{"formula": "manganese tungsten oxide", "sg": "P2_1/c, #14", "xc": "r²SCAN+U", "elastic constant C46 [GPa]": -53.5}
{"formula": "Zr4ON", "sg": "C2/c, #15", "xc": "r²SCAN", "elastic constant C11 [GPa]": 258, "elastic constant C12 [GPa]": 69.9, "elastic constant C13 [GPa]": 115, "elastic constant C22 [GPa]": 235, "elastic constant C23 [GPa]": 147, "elastic constant C33 [GPa]": 252}
{"formula": "CrPd6Pt", "sg": "P4/mmm, #123", "xc": "r²SCAN", "elastic constant C11 [GPa]": 300, "elastic constant C12 [GPa]": 108, "elastic constant C13 [GPa]": 162, "elastic constant C33 [GPa]": 226, "elastic constant C44 [GPa]": 81.8, "elastic constant C66 [GPa]": 29.0}
{"formula": "CuAgAuZn", "sg": "I-4m2", "xc": "r²SCAN", "elastic constant C11 [GPa]": 175, "elastic constant C12 [GPa]": 97.9, "elastic constant C13 [GPa]": 129, "elastic constant C33 [GPa]": 131, "elastic constant C44 [GPa]": 65.5, "elastic constant C66 [GPa]": 26.8}
{"formula": "Sc2ZrRh3", "sg": "P4/mmm, #123", "xc": "r²SCAN", "elastic constant C11 [GPa]": 169, "elastic constant C12 [GPa]": 117, "elastic constant C13 [GPa]": 150, "elastic constant C33 [GPa]": 164, "elastic constant C44 [GPa]": 52.8, "elastic constant C66 [GPa]": 54.9}
{"formula": "Ag6Zn5Ga", "sg": "Cmmm, #65", "xc": "r²SCAN", "elastic constant C44 [GPa]": 60.6, "elastic constant C55 [GPa]": 61.1, "elastic constant C66 [GPa]": 7.6}
{"formula": "La2Cu3AlGe4", "sg": "P-4m2, #115", "xc": "r²SCAN", "elastic constant C11 [GPa]": 159, "elastic constant C12 [GPa]": 56.8, "elastic constant C13 [GPa]": 68.6, "elastic constant C33 [GPa]": 157, "elastic constant C66 [GPa]": 51.9}
{"formula": "TeSe3O", "sg": "P1", "xc": "r²SCAN+rVV10", "elastic constant C44 [GPa]": 6.6, "elastic constant C55 [GPa]": 8.7, "elastic constant C66 [GPa]": 7.1, "elastic constant C14 [GPa]": -4.3, "elastic constant C15 [GPa]": 0.4, "elastic constant C16 [GPa]": -1.1}
{"formula": "Ag2Ga2Te3Se", "sg": "C2, #5", "xc": "r²SCAN+rVV10", "elastic constant C11 [GPa]": 72.4, "elastic constant C12 [GPa]": 44.1, "elastic constant C13 [GPa]": 35.9, "elastic constant C22 [GPa]": 69.3, "elastic constant C23 [GPa]": 44.7, "elastic constant C33 [GPa]": 72.8}
{"formula": "Sb4O5Cl2", "sg": "P2_1/c, #14", "xc": "r²SCAN+rVV10", "elastic constant C44 [GPa]": 16.4, "elastic constant C55 [GPa]": 23.1, "elastic constant C66 [GPa]": 24.1, "elastic constant C15 [GPa]": 1.2, "elastic constant C25 [GPa]": 5.9, "elastic constant C35 [GPa]": -23.6}
{"formula": "Ca2YSe3", "sg": "Immm, #71", "xc": "r²SCAN+rVV10", "elastic constant C11 [GPa]": 116, "elastic constant C12 [GPa]": 18.3, "elastic constant C13 [GPa]": 57.4, "elastic constant C22 [GPa]": 159, "elastic constant C23 [GPa]": 18.6, "elastic constant C33 [GPa]": 116}
{"formula": "Bi2(SO4)3", "sg": "C2/c", "xc": "r²SCAN", "elastic constant C44 [GPa]": 25.7, "elastic constant C55 [GPa]": 32.5, "elastic constant C66 [GPa]": 18.2, "elastic constant C15 [GPa]": -0.8, "elastic constant C25 [GPa]": 4.9, "elastic constant C35 [GPa]": 3.0}
{"formula": "Y6BiAs2Se3", "sg": "C2/m", "xc": "r²SCAN+rVV10", "elastic constant C46 [GPa]": -11.3}
{"formula": "Sr3Ga2(SeO3)6", "sg": "R-3c, #167", "xc": "r²SCAN", "elastic constant C11 [GPa]": 113, "elastic constant C12 [GPa]": 44.6, "elastic constant C13 [GPa]": 40.9, "elastic constant C33 [GPa]": 61.0, "elastic constant C44 [GPa]": 33.0, "elastic constant C14 [GPa]": 8.8}
{"formula": "Ta6V5Ru", "sg": "Immm, #71", "xc": "r²SCAN", "elastic constant C44 [GPa]": 69.8, "elastic constant C55 [GPa]": 75.5, "elastic constant C66 [GPa]": 65.4}
{"formula": "nickel(II) selenate", "sg": "C2/c, #15", "xc": "r²SCAN+U", "elastic constant C11 [GPa]": 84.5, "elastic constant C12 [GPa]": 14.3, "elastic constant C13 [GPa]": 12.0, "elastic constant C22 [GPa]": 41.9, "elastic constant C23 [GPa]": 18.1, "elastic constant C33 [GPa]": 27.9}
{"formula": "LaRh2P", "sg": "Cmmm, #65", "xc": "r²SCAN", "elastic constant C44 [GPa]": 48.7, "elastic constant C55 [GPa]": 80.5, "elastic constant C66 [GPa]": 59.7}
{"formula": "LaYPtCu", "sg": "Amm2", "xc": "r²SCAN", "elastic constant C44 [GPa]": 17.6, "elastic constant C55 [GPa]": 29.7, "elastic constant C66 [GPa]": 24.6}
{"formula": "dysprosium orthovanadate", "sg": "I4_1/amd, #141", "xc": "r²SCAN", "elastic constant C11 [GPa]": 265, "elastic constant C12 [GPa]": 50.8, "elastic constant C13 [GPa]": 90.6, "elastic constant C33 [GPa]": 331, "elastic constant C44 [GPa]": 49.8, "elastic constant C66 [GPa]": 18.2, "lab value": "C11 242 GPa, C12 50 GPa (tetragonal I4_1/amd, 298 K, Brillouin scattering), C66 15 GPa"}
{"formula": "V(SO4)F", "sg": "P-1, #2", "xc": "r²SCAN+U", "elastic constant C11 [GPa]": 106, "elastic constant C12 [GPa]": 25.4, "elastic constant C13 [GPa]": 27.6, "elastic constant C22 [GPa]": 133, "elastic constant C23 [GPa]": 39.3, "elastic constant C33 [GPa]": 134}
{"formula": "Sr6BiSb2As", "sg": "P2_1/c, #14", "xc": "r²SCAN+rVV10", "elastic constant C44 [GPa]": 11.9, "elastic constant C55 [GPa]": 6.5, "elastic constant C66 [GPa]": 15.3, "elastic constant C15 [GPa]": -1.8, "elastic constant C25 [GPa]": -3.7, "elastic constant C35 [GPa]": 0.3}
{"formula": "Rh4Sn3Bi", "sg": "Pm, #6", "xc": "r²SCAN", "elastic constant C11 [GPa]": 235, "elastic constant C12 [GPa]": 130, "elastic constant C13 [GPa]": 111, "elastic constant C22 [GPa]": 155, "elastic constant C23 [GPa]": 99.9, "elastic constant C33 [GPa]": 133}
{"formula": "V5W5Cr2", "sg": "C2/m, #12", "xc": "r²SCAN", "elastic constant C11 [GPa]": 424, "elastic constant C12 [GPa]": 173, "elastic constant C13 [GPa]": 168, "elastic constant C22 [GPa]": 372, "elastic constant C23 [GPa]": 224, "elastic constant C33 [GPa]": 375}
{"formula": "HfPdZn", "sg": "Cmcm, #63", "xc": "r²SCAN", "elastic constant C44 [GPa]": 36.1, "elastic constant C55 [GPa]": 77.5, "elastic constant C66 [GPa]": 71.1}
{"formula": "SrRuO4", "sg": "I4_1/a, #88", "xc": "r²SCAN", "elastic constant C16 [GPa]": -17.1}
{"formula": "Zr2ZnSi2", "sg": "C2/m, #12", "xc": "r²SCAN", "elastic constant C44 [GPa]": 109, "elastic constant C55 [GPa]": 79.0, "elastic constant C66 [GPa]": 95.3, "elastic constant C15 [GPa]": -2.5, "elastic constant C25 [GPa]": 2.2, "elastic constant C35 [GPa]": -8.5}
{"formula": "Rb2K3IrO6", "sg": "C2/m, #12", "xc": "r²SCAN", "elastic constant C11 [GPa]": 77.3, "elastic constant C12 [GPa]": 31.1, "elastic constant C13 [GPa]": 24.0, "elastic constant C22 [GPa]": 62.0, "elastic constant C23 [GPa]": 7.6, "elastic constant C33 [GPa]": 72.5}
{"formula": "Pr3NiGa10", "sg": "Pmmm, #47", "xc": "r²SCAN", "elastic constant C11 [GPa]": 174, "elastic constant C12 [GPa]": 38.2, "elastic constant C13 [GPa]": 50.4, "elastic constant C22 [GPa]": 134, "elastic constant C23 [GPa]": 49.5, "elastic constant C33 [GPa]": 182}
{"formula": "MgAs2O4", "sg": "P4_2/mbc, #135", "xc": "r²SCAN", "elastic constant C11 [GPa]": 78.7, "elastic constant C12 [GPa]": 65.7, "elastic constant C13 [GPa]": 29.6, "elastic constant C33 [GPa]": 172, "elastic constant C44 [GPa]": 42.4, "elastic constant C66 [GPa]": 55.3}
{"formula": "HfVW", "sg": "Imma, #74", "xc": "r²SCAN", "elastic constant C44 [GPa]": 64.1, "elastic constant C55 [GPa]": 48.5, "elastic constant C66 [GPa]": 47.7}
{"formula": "Fe3Co5", "sg": "Cmmm", "xc": "r²SCAN", "elastic constant C11 [GPa]": 295, "elastic constant C12 [GPa]": 157, "elastic constant C13 [GPa]": 152, "elastic constant C22 [GPa]": 367, "elastic constant C23 [GPa]": 71.4, "elastic constant C33 [GPa]": 372}
{"formula": "Cr2HfS4", "sg": "C2/m, #12", "xc": "r²SCAN", "elastic constant C46 [GPa]": -7.0}